{"formula": "HfSiO4", "sg": "I41/amd", "case": "+3% biaxial strain in the (001) plane", "xc": "r2SCAN+D3(BJ)", "lowest optical phonon at the zone centre (negative if imaginary) [cm⁻¹]": 156.0, "mean electronic relative permittivity": 3.679, "long-wavelength refractive index (mean over directions)": 1.918, "birefringence (extraordinary less ordinary index)": 0.070, "experiment": "unstrained HfSiO4 (phase not stated): electronic permittivity = 3.8"}
{"formula": "In2Te", "sg": "R-3m", "case": "at 6 GPa", "xc": "DFT-HSE06", "calculated band gap [eV]": 0.00}
{"formula": "cubic perovskite CsMgCl3", "xc": "BEEF-vdW", "calculated band gap [eV]": 4.07, "experiment": "CsMgCl3 (P63/mmc): band gap = 8.5 eV"}
{"formula": "Pd3Nb2O8", "sg": "P-1", "xc": "BEEF-vdW", "remark": "doubtful: it includes the strain energy of another functional's geometry", "energy of formation [eV/atom]": -1.51}
{"formula": "Cd4Bi2O", "sg": "I4/mmm", "xc": "TASK", "density of states within about 0.2 eV of the Fermi level [states/eV per atom]": 0.197}
{"formula": "NdInOSe2", "sg": "P4/nmm", "case": "at 3 GPa", "xc": "PBEsol+SOC", "net moment [μB/atom]": 0.57}
{"formula": "Zn8SeTe7", "sg": "P-42m", "xc": "DFT-PBEsol", "bulk modulus [GPa]": 52}
{"formula": "L10 MnAl", "case": "-1.6% biaxial strain in the (110) plane", "xc": "DFT-r2SCAN", "density of states within about 0.2 eV of the Fermi level [states/eV per atom]": 0.499, "mean Fermi velocity [10⁵ m/s]": 5.387, "spin polarisation near the Fermi level [%]": -44.74, "largest spin moment on one atom [μB]": 2.819, "energy relative to the unstrained cell [meV/atom]": 4.341, "mean in-plane stress, positive in tension [GPa]": -3.337, "experiment": "unstrained MnAl (τ, P4/mmm): ordered moment = 1.94 μB (for Mn)"}